Computed values

RuCo$_{2}$Nb$_{3}$Si$_{3}$ (P3m1, #156) by DFT (r2SCAN) -> E$_{form}$ -0.28 eV atom⁻¹
TiO (P-62m) by LAK -> density of electronic states g(E) within roughly 0.2 eV on either side of the Fermi level 0.088 states/eV per atom
wurtzite ZnTe (P63mc), -3% biaxial strain in the (11-20) plane by Stillinger-Weber (force field) -> strain energy per atom 13.84 meV per atom, ⟨σ$_{∥}$⟩ (tension positive) -2.740 GPa
Ir5Ag (P4/mmm), on the lattice of Ir5Cu by DFT (r2SCAN) -> density of electronic states g(E) within roughly 0.2 eV on either side of the Fermi level 0.829 states/eV per atom, G$_{H}$ 197.6 GPa, VRH Young's modulus 509.7 GPa, c$_{11}$ 689.3 GPa, c$_{12}$ 224.9 GPa, c$_{13}$ 309.3 GPa
cubic TiBaO$_{3}$ (Pm$\bar{3}$m, #221), [001], [110] shear strain component = +4.5% by DFT (PBEsol) -> mean nearest-neighbour (NN) spacing 2.142 Å, minimum first-shell distance around Ba 2.764 Å, longest center-to-vertex distance in the Ba coordination polyhedron 2.853 Å
Zn$_{6}$S$_{5}$Se (P31m, #157) by DFT (r2SCAN) -> volume per atom 20.1 Å^3/atom
C$_{18}$H$_{10}$Cl$_{2}$ (P$\bar{1}$, #2), external pressure of 1 GPa by rVV10 (remark: doubtful: the cell isn't fully relaxed) -> volume per atom 9.7 Å^3/atom [measured: C18H10Cl2 (P-1) at ambient pressure: volume = 10.80 Å³/atom (293 K, diffraction)]
MnTe$_{3}$ (P2$_{1}$/m, #11) by PBEsol+DMFT -> largest lasting magnetic moment of any d shell in the paramagnetic regime 2.802 μ_B, largest equal-time local magnetic moment of any d shell 3.127 μ_B